Calculated properties

compound & symmetry & theory & cell volume per atom [Å³ per atom] & expt. \\
\hline
monoclinic TaW$_3$S$_2$Se$_6$ & Pm, no. 6 & GFN1-xTB (tight binding) & 18 & - \\
2H-carborundum & - & optB88-vdW & 10 & volume = 10.34 Å³/atom (diffraction) \\